{"formula": "trigonal NiCoK₂O₄", "sg": "P-3m1, trigonal", "xc": "rSCAN", "remark": "doubtful", "DOS within ~0.2 eV of E_F [states/eV per atom]": 0.271, "electron spin polarization in an energy window around E_F [%]": 62.04}
{"formula": "tetragonal Ca₂OS", "sg": "P-4m2, tetragonal", "xc": "LDA (VWN)", "remark": "doubtful", "hole conductivity effective mass (directional harmonic mean) [m0]": 0.755}
{"formula": "cubic NbYCd₂O₆", "sg": "Fm-3m, cubic", "xc": "r2SCAN", "remark": "without LO-TO splitting", "highest Γ-point phonon frequency [cm⁻¹]": 901}
{"formula": "rhombohedral TiKPI", "sg": "R3m, rhombohedral", "xc": "PBE", "magnetic moment per atom [μB per atom]": 0.2}
{"formula": "tetragonal SnNbBa₂O₆", "sg": "P4/mmm, tetragonal", "xc": "PBEsol", "mean atomic volume [A^3/atom]": 14}
{"formula": "orthorhombic Re₃WO₁₂", "sg": "Pmm2, orthorhombic", "xc": "rev-vdW-DF2", "remark": "doubtful", "DOS within ~0.4 eV of E_F [states/eV per atom]": 0.349}
{"formula": "211 MAX phase AlV₂C", "case": "+1.2% axial strain in the [11-20] direction", "xc": "SevenNet-l3i5 (machine-learned potential)", "strain energy E_s [meV per atom]": 0.875, "σ (uniaxial, tension positive) [GPa]": 1.934}
{"formula": "hexagonal SiGe₂C", "sg": "P-6m2, hexagonal", "xc": "PBE", "theoretical density [g/cm^3]": 4.772, "average nearest-neighbor distance ⟨d_NN⟩ [angstrom]": 2.122, "a-axis length [angstrom]": 3.034, "c-axis length [angstrom]": 16.18, "average of the 3 shortest interatomic distances from the Si site [angstrom]": 1.858}
{"formula": "rhombohedral ordered Cs₀.₅K₀.₅Cl", "sg": "R-3m, rhombohedral", "case": "-0.5% isotropic strain within the (0001) plane", "xc": "SevenNet-0+D3(BJ) (machine-learned potential)", "strain energy E_s [meV per atom]": 0.131, "avg. in-plane stress (+ = tension) [GPa]": -0.119}
{"formula": "monoclinic ordered Sn₀.₅Si₀.₅O₂", "sg": "P2₁, monoclinic", "xc": "PBEsol", "effective mass of electrons [m0]": 0.53}
{"formula": "beta-Hf", "case": "at p = 2 GPa", "expt.": "Hf (P63/mmc) at ambient pressure: volume = 22.38 Å³/atom (diffraction)", "xc": "r2SCAN", "mean atomic volume [A^3/atom]": 22}
{"formula": "Ni2Ag3Cu2Ga", "sg": "Pmmm", "case": "-2% biaxial strain in the (001) plane", "xc": "PBE", "remark": "doubtful", "out-of-plane strain ε_⊥ for the (001) orientation [%]": 2.968}
{"formula": "orthorhombic InBi₃O₄Se₂", "sg": "Amm2, orthorhombic", "xc": "MACE-MPA-0 (machine-learned potential)", "mean atomic volume [A^3/atom]": 19}
{"formula": "tetragonal Ti₂PbBaO₆", "sg": "P4/mmm, tetragonal", "case": "in the SrPbTi₂O₆ lattice", "xc": "rSCAN", "remark": "doubtful", "hole conductivity effective mass (directional harmonic mean) [m0]": 0.836}
{"formula": "SiO2", "sg": "I-4", "expt.": "SiO2 (P3221): volume = 12.55 Å³/atom (diffraction)", "xc": "Tersoff (force field)", "mean atomic volume [A^3/atom]": 17}
{"formula": "monoclinic GeSi₂O₆", "sg": "C2, monoclinic", "case": "+1.2% axial strain in the [001] direction", "xc": "PBE", "effective mass of electrons [m0]": 0.54}
{"formula": "Al4PAs2Sb", "sg": "Amm2", "xc": "PBE+D3(BJ)", "effective mass of electrons [m0]": 0.21}
{"formula": "rhombohedral B₅N₃P₂", "sg": "R3m, rhombohedral", "xc": "PET-MAD-S 1.6 (machine-learned potential)", "formation energy [eV atom⁻¹]": -0.5}
{"formula": "tetragonal WAlGaO₆", "sg": "P-42₁m, tetragonal", "xc": "PBE", "formation energy [eV atom⁻¹]": -2.2}
{"formula": "fluorite CdF₂", "case": "-3.6% isotropic strain within the (001) plane", "expt.": "unstrained CdF2 (Fm-3m): refractive index = 1.53 (at 5500 nm); unstrained CdF2 (fluorite, Fm-3m): electronic permittivity = 2.4 (80 K)", "xc": "PBEsol+D3(BJ)", "lowest optical phonon frequency at Γ (imaginary shown as negative) [cm⁻¹]": 252.9, "direction-averaged optical dielectric constant": 2.907, "directionally averaged long-wavelength refractive index": 1.705, "birefringence n_∥ − n_⊥ relative to the optic axis": 0.029}
{"formula": "rhombohedral ordered Mg₀.₅Zn₀.₅GeO₃", "sg": "R3, rhombohedral", "xc": "GW (G₀W₀@PBE)", "theoretical bandgap [eV]": 5.1}
{"formula": "hexagonal VAlGeN", "sg": "P-6m2, hexagonal", "case": "at p = 1.5 GPa", "xc": "LDA", "remark": "doubtful", "DOS within ~0.2 eV of E_F [states/eV per atom]": 0.645}
{"formula": "orthorhombic Y₂Se₃", "sg": "Pnma, orthorhombic", "xc": "LDA", "theoretical bandgap [eV]": 0.3}
{"formula": "Hf2Ti2Si3Ge", "sg": "Pm", "case": "+5.4% shear strain between [001] and [010]", "xc": "PBE", "average nearest-neighbor distance ⟨d_NN⟩ [angstrom]": 2.530, "minimum first-shell coordination distance d_min of Ge [angstrom]": 2.526, "longest Ge bond length in the first coordination shell [angstrom]": 2.896}
{"formula": "orthorhombic MoTi", "sg": "Cmmm, orthorhombic", "case": "+3.38% shear, axes [100] and [010]", "xc": "PBEsol", "DOS within ~0.2 eV of E_F [states/eV per atom]": 1.140, "average band velocity magnitude at E_F [10⁵ m/s]": 4.612, "strain energy E_s [meV per atom]": 2.798, "shear stress component [GPa]": 1.752}
{"formula": "alpha-quartz GeO2", "sg": "P3221", "case": "+0.75% biaxial strain in the (11-20) plane", "expt.": "unstrained GeO2 (P3121): volume = 13.54 Å³/atom (298 K, diffraction)", "xc": "rigid-ion Morse (force field)", "mean atomic volume [A^3/atom]": 17}
{"formula": "Al6N3P2As", "sg": "P3m1", "xc": "PBEsol", "formation energy [eV atom⁻¹]": -0.7}
{"formula": "SnGeS2", "sg": "P4/mmm", "xc": "PBEsol", "formation energy [eV atom⁻¹]": -0.3}
{"formula": "trigonal ordered Sn₀.₂₅Si₀.₇₅", "sg": "P3m1, trigonal", "case": "uniaxially strained by +1.6% along [11-20], zero transverse strain", "xc": "PBE0", "remark": "doubtful: it includes the strain energy of another functional's geometry", "strain energy E_s [meV per atom]": -2.662}
{"formula": "trigonal ordered TlGaSe₁.₅Te₀.₅", "sg": "P3m1, trigonal", "case": "+1.2% axial strain in the [11-20] direction", "xc": "PBE+D3(BJ)", "mean atomic volume [A^3/atom]": 29}
{"formula": "Sr2GeMnO6", "sg": "P-3m1", "xc": "r2SCAN", "remark": "not the ground state", "magnetic moment per atom [μB per atom]": 0.3}
{"formula": "orthorhombic NiCoHfSi₂", "sg": "Cmme, orthorhombic", "xc": "MACE-MPA-0 (machine-learned potential)", "formation energy [eV atom⁻¹]": -0.8}